Computed values

Ca2Mg10AlIn2Ga in C2 by HSE (remark: doubtful) => density of states N(E) averaged over approximately E$_F$ ± 0.4 eV 0.276 states/eV per atom
tetragonal Cu$_2$ZnI$_4$ in P-42m, no. 111, substitutional Ga on the Zn site, sublattice concentration 1/4 by r²SCAN => total magnetic moment per cell 1 Bohr magnetons, largest local spin magnetic moment μ$_{spin}$ 0.246 Bohr magnetons
AlB3P2As2 in P3m1, Se substituting for P (site 1 of 2), 1 in 8 by TASK => density of states N(E) averaged over approximately E$_F$ ± 0.4 eV 0.117 states/eV per atom
tetragonal PH$_4$Br in P4/nmm, no. 129, sheet, 1L nanosheet by GLLB-SC => hole effective mass m$_h$* harmonically averaged over directions 1.603 m_e
triclinic LaFeAl$_{11}$ in P-1, no. 2, neutral La-on-Al antisite defect (next to 8 Al and 1 Fe), calculated in a cell of 26 atoms by r²SCAN => avg. 1NN radial relaxation around the defect (+ outward, − inward) 0.208 Å, largest displacement magnitude among host-lattice atoms 0.814 Å
monoclinic Cd$_2$ZnTe$_3$(010) in Cc, no. 9, film 20.2 angstroms in thickness by r²SCAN => calculated energy band gap 1.6 eV
monoclinic InGa$_2$AlP$_4$ in Pm, no. 6, substitutional Zn on the In site, sublattice concentration 1/4 by LDA => calculated maximum gap around the Fermi energy 1.083 eV, calculated ε(lowest unoccupied) − ε(highest occupied) 0.000 eV
CdHgZnSe3 in Cm, (010) surface, 8.4 Å film by LDA => ionization potential (IP) 5.7 eV
YZn2Ga2 in I4/mmm, La substituting for Y, 11.1% La by GGA-PBEsol (remark: doubtful: differences from other cells or methods may come from unequal k-meshes, smearings or other settings) => density of states N(E) averaged over approximately E$_F$ ± 0.4 eV 0.270 states/eV per atom
hexagonal ZrSe$_2$ in P-6m2, no. 187, sheet, N = 2 layers by HSE06+D3 => ionization potential (IP) 6.1 eV; vs measured: ZrSe2 (P-3m1): ionisation energy 6.12 eV (single crystal, (001) face, photoemission)
orthorhombic Ga$_6$N$_3$P$_2$As in C222, no. 21 by RS-DDH => calculated maximum gap around the Fermi energy 1.470 eV, calculated ε(lowest unoccupied) − ε(highest occupied) 1.470 eV
orthorhombic Cs$_4$HBr$_3$ in Cmmm, no. 65, neutral interstitial H, calculated in a cell of 32 atoms by LDA (remark: doubtful: the moment doesn't fit the electron count, so bands are partly filled on this k-mesh) => total magnetic moment per cell 0.785 Bohr magnetons, largest local spin magnetic moment μ$_{spin}$ 0.009 Bohr magnetons